Computed values

1. paraelectric antimony sulphoiodide (space group Pnma), r2SCAN+rVV10 optimized structure: an optimally tuned hybrid with spin-orbit coupling calculated least direct gap 2.44 eV [observed: smallest direct gap 1.88 eV (paraelectric, along c, 298 K, E parallel to c, absorption edge)]
2. dipotassium magnesium dicarbonate (space group R-3m): PBE0 calculated least direct gap 7.02 eV
3. Pb<sub>7</sub>Bi<sub>4</sub>Se<sub>13</sub> (space group C2/m), r2SCAN+rVV10 optimized structure: B3LYP calculated least direct gap 1.41 eV [observed: band gap 0.29 eV (monoclinic)]
4. sillenite-type Bi<sub>12</sub>GeO<sub>20</sub>, at the r2SCAN geometry: DD-RSH-CAM with spin-orbit coupling calculated least direct gap 4.23 eV
5. CsSbSe2 (space group P21/c), on the r2SCAN+rVV10 structure: r2SCAN0 calculated least direct gap 3.03 eV
6. kotoite-type trimagnesium diborate: HSEsol calculated least direct gap 7.69 eV
7. CaZn<sub>2</sub>P<sub>2</sub> (space group P-3m1): PBE+D3 calculated least direct gap 1.10 eV
8. Bi<sub>3</sub>(TeO<sub>6</sub>)(BO<sub>3</sub>) (space group P6<sub>3</sub>), at the r2SCAN geometry: G₀W₀@r2SCAN, plus r2SCAN's shift by spin-orbit coupling calculated least direct gap 4.17 eV
9. RbTbSe<sub>2</sub> (space group R-3m), r2SCAN+rVV10 optimized structure: G₀W₀@PBE (remark: 4f levels left out) calculated least direct gap 4.04 eV
10. KSb (space group P2<sub>1</sub>/c), r2SCAN+rVV10 optimized structure: LC-ωPBE calculated least direct gap 5.38 eV [observed: band gap 0.9 eV]
11. NaCl-type sodium iodide: r2SCANh calculated least direct gap 4.99 eV [observed: band gap 5.9 eV (rock salt, mostly low-temperature values)]
12. chalcopyrite magnesium silicon diphosphide, at the r2SCAN geometry: G₀W₀@r2SCAN calculated least direct gap 2.34 eV [observed: band gap 2.34 eV (chalcopyrite, UV-vis-NIR transmittance)]
13. caesium bismuth telluride (space group C2/m): optB86b-vdW calculated least direct gap 0.38 eV [observed: band gap 0.1 eV (powder, 295 K, infrared diffuse reflectance)]
14. disilver tungstate (space group Pnn2), at the r2SCAN geometry: PBE0 calculated least direct gap 3.66 eV [observed: optical gap 3.22 eV (at an unstated temperature, on a commercial sample)]
15. tetragonal barium dicarbide: r2SCAN0 calculated least direct gap 4.36 eV
16. CsYZnSe<sub>3</sub> (space group Cmcm), r2SCAN+rVV10 optimized structure: CAM-B3LYP calculated least direct gap 5.79 eV [observed: band gap 2.41 eV (orthorhombic, single crystal, (010) face)]